Within r2SCAN meta-GGA, ZrGeSi2O8 in Pm, #6 is found to have a hole mass (harmonic mean over directions) of 1.679 m_e.
SrMg2Ag4 in I4/mmm, #139 (uniaxial strain ε = +2% along [110]) was studied in DFT (PBEsol), where its volume equals 20.8 Å³ per atom.
Ag2InBiI6 in R3, #146 was studied in r2SCAN meta-GGA, where its calculated smallest direct gap equals 1.891 eV.
In the lab, C16H11N3 (P-1) shows a volume of 9.89 Å³/atom (293 K, diffraction). C16H11N3 in P-1, #2 was studied in HSE06+D3, where its volume equals 9.8 Å³ per atom.
PbHgSSe in P3m1, #156 was studied in DFT-LDA, where its calculated band gap equals 0.38 eV.
C10H16N4O4 in P21/c, #14 was studied in GW (G0W0@PBEsol), where its calculated band gap equals 5.91 eV.
Within HSE06 hybrid DFT, Fe2TeSeS2 in Pm (+2% biaxial strain in the (100) plane) is found to have a calculated band gap of 0.49 eV.
Within LDA+SOC, Mn2FePtNi2 in P4mm, #99 is found to have a net moment of 1.87 μB per atom.
Sn3GeO8 in Pmmm, #47 (-0.5% equibiaxial strain in (010)) was studied in r2SCAN meta-GGA, where its mean electron mass equals 0.22 electron masses.
ZrNb3Pt8 in Immm was studied in r2SCAN meta-GGA, where its energy of formation equals -0.84 eV per atom.
Ga3AlTeSe3 in P3m1, #156 was studied in r²SCAN+D3(BJ), where its calculated smallest direct gap equals 0.939 eV.
Within DD-r²SCANH+SOC, Na2UO4 in Pbam, #55 is found to have a calculated band gap of 4.84 eV.
Nb5Pb in Cmmm was studied in PET-MAD-S 1.6 (machine-learned potential), where its energy of formation equals 0.05 eV per atom.
Within DFT (PBEsol), RuAl2 in I4/mmm, #139 is found to have a volume of 13.7 Å³ per atom.
C14H12N2O4 in P-1, #2 (under an applied pressure of 1.5 GPa) was studied in DFT-LDA (remark: doubtful: it relaxed to a cell whose proportions differ from the given one's by over 8%), where its hole mass (harmonic mean over directions) equals 4.342 m_e.
Pt2FePd in Imm2 (on the lattice of Pt2FeCo) was studied in DFT (PBEsol), where its net moment equals 0.89 μB per atom.
CaAgTeBr in R-3m, #166 was studied in rev-vdW-DF2, where its hole mass (harmonic mean over directions) equals 0.503 m_e.
Zr2PdNi3Al2 in P3m1, #156 was studied in PET-OMat-S (machine-learned potential), where its lowest optical phonon at the zone centre (negative if imaginary) equals 103.2 cm⁻¹.
U2Pt2Sn in P4/mbm, #127 was studied in DFT (PBEsol), where its density of states within about 0.2 eV of the Fermi level equals 2.704 states/eV per atom, its spin polarisation near the Fermi level equals 74.89 % and its largest spin moment on one atom equals 1.625 μB.
In experiments on ZnTe (P63mc), the volume is 27.59 Å³/atom (diffraction). Within PET-MAD-S 1.6+D3(BJ) (machine-learned potential), hexagonal ZnTe in P63mc, #186 is found to have a volume of 28.0 Å³ per atom.
Within PET-OMat-S (machine-learned potential), Li3Tl in Fm-3m, #225 is found to have a bulk modulus of 22 GPa.
Within HSE06 hybrid DFT, Mg2AlTaO6 in R3, #146 (remark: doubtful) is found to have a mean electron mass of 2.25 electron masses.
Within r²SCAN+rVV10, WPbS2Se2 in P3m1 is found to have a volume of 22.7 Å³ per atom.
Within SevenNet-0 (machine-learned potential), Cr3CP in Cmcm, #63 is found to have an energy of formation of -0.36 eV per atom.
Within r2SCAN meta-GGA, In3S4 in Cmmm, #65 is found to have a density of states within about 0.2 eV of the Fermi level of 0.132 states/eV per atom, a shear modulus (Hill average) of 35.30 GPa, a Young's modulus (Hill average) of 88.59 GPa, a Poisson's ratio (Hill average) of 0.255, a longitudinal speed of sound in a polycrystal of 4.666 km/s and a transverse speed of sound in a polycrystal of 2.676 km/s.
Within r²SCAN-L, Rb2InGaAs2O in Cm, #8 (under an applied pressure of 2 GPa) is found to have a calculated band gap of 1.35 eV.
Ge3Sc2Se3Te3 in R3m (+3.6% biaxial strain in the (0001) plane) was studied in rev-vdW-DF2, where its volume equals 27.1 Å³ per atom.
SnMnS3 in P21/m, #11 was studied in DFT (PBEsol), where its density of states within about 0.2 eV of the Fermi level equals 0.373 states/eV per atom, its spin polarisation near the Fermi level equals -55.08 % and its largest spin moment on one atom equals 2.658 μB.
Experimentally, Ge (phase not stated) has a Debye temperature of 374 K (listed as high-temperature value). Ge in P43212 was studied in r2SCAN meta-GGA, where its elastic Debye temperature equals 367.3 K.
Within DFT (PBEsol), LaMn3O4 in Pm-3n, #223 is found to have an energy of formation of -1.80 eV per atom.
Ti2NbNi3 in Amm2, #38 was studied in DFT (PBEsol), where its density of states within about 0.2 eV of the Fermi level equals 0.917 states/eV per atom.
Within MACE-MPA-0 (machine-learned potential), FePdMn2N in P4/mmm, #123 is found to have an energy of formation of -0.23 eV per atom.